{"formula": "rhombohedral SrCaPt3Zn", "sg": "#160", "case": "at 15 GPa", "xc": "WC", "density of states within about 0.2 eV of the Fermi level [states/eV per atom]": 0.251}
{"formula": "monoclinic Sc2YGaN4", "sg": "#12", "case": "on the lattice of Sc2InGaN4", "xc": "PBEsol", "theoretical band gap [eV]": 0.4}
{"formula": "trigonal TaPt2S3Se3", "sg": "#156", "case": "-0.8% uniaxial strain along [1-100]", "xc": "r2SCAN+D3(BJ)", "mean transverse strain [%]": 0.319}
{"formula": "trigonal MgZnO2", "sg": "#156", "case": "+1.5% uniaxial strain along [0001]", "xc": "rigid-ion Morse (force field)", "volume [Å³ per atom]": 12}
{"formula": "fluorite-type Al2Cu", "sg": "#225", "xc": "HSE06", "remark": "doubtful: it includes the strain energy of another functional's geometry", "energy relative to the I4/mcm structure [meV/atom]": -24.51}
{"formula": "trigonal strontium zincate (SrZnO2)", "sg": "#152", "expt.": "SrZnO2 (Pnma): volume 13.90 Å³/atom (diffraction)", "xc": "BEEF-vdW", "volume [Å³ per atom]": 16}
{"formula": "Ba2MgAs2", "sg": "Cmc21", "xc": "AK13", "hole mass (harmonic mean over directions) [m_e]": 0.680}
{"formula": "tetragonal FePd2Cu", "sg": "#123", "xc": "EAM (force field)", "remark": "without LO-TO splitting", "highest zone-center phonon [cm⁻¹]": 245}
{"formula": "tetragonal MgAg2SnS4", "sg": "#121", "xc": "r2SCAN", "remark": "doubtful", "static dielectric constant": 8}
{"formula": "cubic ZrRuNiMg", "sg": "#216", "xc": "BEEF-vdW", "formation energy [eV per atom]": -0.4}
{"formula": "monoclinic In5P4Sb", "sg": "#8", "case": "+3% uniaxial strain along [100]", "xc": "PBEsol+D3(BJ)", "volume [Å³ per atom]": 27}
{"formula": "VSe2", "sg": "P63/mmc", "case": "on the lattice of VS2", "xc": "r2SCAN+D3(BJ)+SOC", "magnetic moment [μB per atom]": 0.3}
{"formula": "trigonal InGaAlN3", "sg": "#156", "case": "-1% biaxial strain in the (11-20) plane", "xc": "vdW-DF-C09", "theoretical band gap [eV]": 0.9}
{"formula": "orthorhombic Ga3B2P5", "sg": "#44", "xc": "BLYP", "electron effective mass [electron masses]": 0.35}
{"formula": "tetragonal Sr2Cr3As2O2", "sg": "#119", "case": "at 8 GPa", "expt.": "Sr2Cr3As2O2 (I4/mmm) at ambient pressure: ordered moment 3.1 μB (for Cr, 4 K, neutron powder diffraction)", "xc": "HISS", "density of states within about 0.2 eV of the Fermi level [states/eV per atom]": 0.178, "spin polarisation near the Fermi level [%]": 1.22, "largest spin moment on one atom [μB]": 3.773}
{"formula": "CrZnAl2", "sg": "I-4m2", "xc": "HISS", "theoretical band gap [eV]": 0.0}